At the HSE06+BSE level, SrHfF6 (Fm-3m) shows a binding energy of the lowest Q = 0 exciton of 3.414 eV, an energy of the first bright exciton of 6.568 eV and a refractive index n at 589 nm with electron-hole interaction of 1.442.
At the PET-OMat-S+D3(BJ) (machine-learned potential) level, Ba2SeH2 (I4/mmm) ((100) in-plane biaxial strain of -1%) (remark: without LO-TO splitting) shows a top zone-centre optical mode of 862 1/cm.
At the SOGGA11 level, BaRhSi2 (R-3m) shows an E_f of -0.66 eV/atom.
According to GFN1-xTB (tight binding), 3R-WS2 (shear strain of +4.5% between the [11-20] and [0001] directions) (remark: doubtful: it relaxed to a cell whose proportions differ from the given one's by over 8%) has a calculated Eg (direct) of 2.082 eV. In experiments on unstrained WS2 (3R, R3m), the smallest direct gap is 2.06 eV (77 K, A exciton transition energy, exciton binding not added).
According to PBEsol0, CuAlCl4 (I-4) has a calculated Eg (direct) of 5.472 eV. Experimentally, CuAlCl4 (P-42c) has an optical gap of 4.3 eV (powder, diffuse reflectance edge).
According to HSE06, YNiLiSi2 (I-4m2) has a bulk modulus B0 of 103 GPa.
At the MACE-MPA-0 (machine-learned potential) level, K2AuCuTe2 (P-6m2) shows a bulk modulus B0 of 25 GPa.
According to PBEsol, AgAl (Pmma) has a bulk modulus B0 of 104 GPa.